First-principles data

Rb2CaSnCl6 [R3], neutral vacancy on the Rb sublattice (V_Rb) (site 1 of 2), 30-atom host supercell
functional: DFT-PBEsol
calculated maximum gap around the Fermi energy: 3.005 eV
calculated occupied-unoccupied gap: 0.211 eV

Pd3Li3Al2 [Pmm2], Co on the Pd site (Co_Pd) (site 1 of 2), 1 in every 12 substituted
functional: DFT-PBE
a-axis length: 4.270 angstrom
lattice constant b: 5.594 angstrom
cell length c: 4.764 angstrom
mean dopant-site bond length (CN = 12): 2.673 angstrom
relative change in volume per atom: -1.016 %

CdBrI [P3m1], sheet, 4 layers
functional: PBE+D3(BJ)
calculated direct gap Eg,dir: 1.618 eV

(010) Bi4PO4Cl surface [C2/m], 5.7 Å thick film
functional: DFT-PBE
calculated band gap: 0.00 eV

Ta2WTiSi4 [Pmm2], neutral Ta on the Ti site (Ta_Ti), 32-atom simulation cell, with respect to the elemental phases
functional: DFT-r2SCAN
ΔEf: 0.48 eV

ordered Ti0.5Zr0.5SSe [P-3m1], neutral O interstitial (O_i), 24-atom host supercell
functional: r2SCAN+rVV10
greatest distance moved by any host atom: 1.093 angstrom

Ti2NbAl8 [Cm]
functional: DFT-PBE
average distance between Nb and its 12 nearest neighbours: 2.852 angstrom
average distance between Ti and its 12 nearest neighbours: 2.841 angstrom

(110) zinc-blende CdSe surface [F-43m], 17.2 Å thick film
functional: HSE06@PBE
E_vac − E_CBM: 4.44 eV
measured: CdSe (hexagonal, P63mc): electron affinity 4.95 eV

ordered Ge0.1Si0.9 [Cm], neutral vacancy on the Si sublattice (V_Si) (site 5 of 9), Si-rich case, periodic cell with 30 atoms
functional: DFT-r2SCAN
remark: doubtful
ΔEf: 3.90 eV

ordered Ta0.5Nb0.5As0.5P0.5 [Imm2], Si on the P site (Si_P), with 11.1% silicon
functional: DFT-PBE
electronic DOS in a window of about ±0.4 eV centered on the Fermi energy: 0.265 states/eV per atom

BaS [P63/mmc], (11-20) surface, 8.7 Å film
functional: HSE06@PBE
calculated direct gap Eg,dir: 3.176 eV
measured: bulk BaS (NaCl structure, Fm-3m): smallest direct gap 3.94 eV (2 K, at X)

rock-salt MgSe [Fm-3m], neutral Mg vacancy, 54-atom cell, Se-rich
functional: DFT-r2SCAN
ΔEf: 1.89 eV

(110) Si surface, 9.6 Å film with H-terminated surfaces
functional: DFT-HSE06
ionization energy: 5.12 eV

NaGe2N3 [Cmc21]
functional: DFT-PBE
a-axis length: 9.961 angstrom
lattice constant b: 5.850 angstrom
cell length c: 5.190 angstrom
measured: a = 9.866, b = 5.783, c = 5.122 Å (powder, time-of-flight neutron diffraction, on the paper's own axes)

NiAuCu2In2 [P3m1]
functional: DFT (LDA)
electronic DOS in a window of about ±0.2 eV centered on the Fermi energy: 0.289 states/eV per atom

AlGa3N4 [P-43m]
functional: DFT-r2SCAN
shear sound speed (polycrystalline): 4.613 km s⁻¹
Debye temperature ΘD from the average sound velocity: 682.6 K

B8As3PSb4 [I-4m2]
functional: MACE-MPA-0 (machine-learned potential)
V/N: 15.7 Å3/atom

ScTaInC [P-6m2], neutral O interstitial, 32-atom cell
functional: DFT-PBEsol
greatest distance moved by any host atom: 0.413 angstrom

(001) anatase-type ZrO2 surface, 10.7 Å thick film
functional: HSE06@PBE
E_vac − E_CBM: 1.99 eV
measured: ZrO2 (phase not stated): electron affinity 2.5 eV

HfPtS4 [P2/m], 2D sheet, thickness 1 layer
functional: PBE0@PBE
calculated direct gap Eg,dir: 2.693 eV

(110) fluorite-type NiSi2 surface, 7.7 Å thick film
functional: DFT-PBE
work function Φ: 4.61 eV
measured: NiSi2 (Fm-3m): work function 5.03 eV

CdZnNBr [R3m], (11-20) surface, 6.9 Å film
functional: DFT-PBE
mean nearest-neighbour distance: 2.139 angstrom
height difference between the highest and lowest nuclei in the film: 10.17 angstrom
shortest interatomic distance: 1.950 angstrom

HfZrAu3In3 [Fmm2]
functional: PET-MAD-S 1.6 (machine-learned potential)
V/N: 19.8 Å3/atom

ZrW2N3 [Cmc2_1]
functional: PET-MAD-S 1.6 (machine-learned potential)
V/N: 10.8 Å3/atom

MgZn2O3 [Imm2]
functional: DFT-PBE
a-axis length: 3.278 angstrom
lattice constant b: 9.799 angstrom
cell length c: 4.599 angstrom

(11-20) Mn2NiAuSb2 surface [R3m], 4.3 Å thick film
functional: DFT-PBEsol
remark: doubtful: differences from other cells or methods may come from unequal k-meshes, smearings or other settings
maximum atom-resolved spin moment: 3.884 Bohr magnetons

ordered Sn0.125Si0.375Ge0.5 [Amm2], Sb on the Sn site (Sb_Sn), biaxial ε∥ = -2% on (001), doping level 1/4
functional: PET-MAD-S 1.6 (machine-learned potential)
substitutional energy: 0.31 eV

ordered Nb3Al0.5Ga0.5 [Pm-3]
functional: WC
electronic DOS in a window of about ±0.4 eV centered on the Fermi energy: 1.270 states/eV per atom

HfSnSi2O8 [P-1]
functional: MACE-MPA-0 (machine-learned potential)
V/N: 10.1 Å3/atom

Ti4Nb3Al9 [P4/mmm], neutral Al on the Ti site (Al_Ti) (site 3 of 3), 32-atom host supercell
functional: DFT-PBE
electronic DOS in a window of about ±0.4 eV centered on the Fermi energy: 0.557 states/eV per atom

Co [Fm-3m], Ru substituting for Co, 1 in 27
functional: DFT-PBEsol
a-axis length: 3.477 angstrom
mean dopant-site bond length (CN = 12): 2.487 angstrom
relative change in volume per atom: 1.150 %

Cd3Ga2SnO8 [Cm], N on the O site (N_O) (site 4 of 8), with 6.25% nitrogen
functional: DFT (LDA)
a-axis length: 18.02 angstrom
lattice constant b: 3.311 angstrom
cell length c: 5.902 angstrom
mean dopant-site bond length (CN = 4): 2.074 angstrom
relative change in volume per atom: 0.170 %